Simulation summary

* rutile SnO2 (P42/mnm): DFT (PBEsol) average volume per atom 12 Å3/atom [measured: volume = 11.92 Å³/atom (diffraction)]
* PtS2, isolated sheet, parallel-stacked bilayer, S on top of S: PBE+D3(BJ) adhesion energy between the two layers 0.268 J m-2
* Li2SrTaNbO7 (P4/mmm), superlattice, 2/2 stacking: MACE-MPA-0+D3(BJ) (machine-learned potential) bulk modulus 119 GPa
* HfZrCN (P-6m2), superlattice, 2/2 stacking: DFT (PBEsol) electronic density of states near the Fermi level (within about 0.4 eV) 0.245 states/eV per atom
* MoTe2, isolated sheet, parallel-stacked bilayer, Te on top of Te: r2SCAN meta-GGA ionization potential (IP) 5.0 eV
* PtSe2, isolated sheet: PW91 CBM depth below vacuum 4.4 eV
* Pd2SnPtTe4 (P-1), 2 + 2 superlattice: PET-OMAD-S (machine-learned potential) Hill-averaged shear modulus G_H 17.47 GPa, aggregate Young's modulus Y (VRH) 47.60 GPa
* MnFeCo2Pt2Ni2 (Pmmm), superlattice, 2/2 stacking: DFT (PBE) ρ 12.13 g/cm3, mean nearest-neighbour distance 2.586 Å, unit-cell edge length a 3.666 Å, lattice parameter b 3.730 Å, unit-cell parameter c 14.73 Å, mean bond length at the Mn site for 12-fold coordination 2.624 Å
* Bi2Se2Te, isolated sheet, parallel-stacked bilayer, Se on top of Te: HSE06@PBE theoretical energy gap 1.3 eV
* VSSe, isolated sheet, bilayer, 180° twist, Se on top of Se: PBE+D3(BJ) (remark: doubtful) E_vac − E_F 5.5 eV
* ZrS2, isolated sheet, bilayer, 180° twist, S on top of S: HSEsol theoretical E_g (direct) 2.463 eV
* WSeTe, isolated sheet, two monolayers stacked with a 180° twist, selenium above tungsten: rVV10 theoretical energy gap 0.7 eV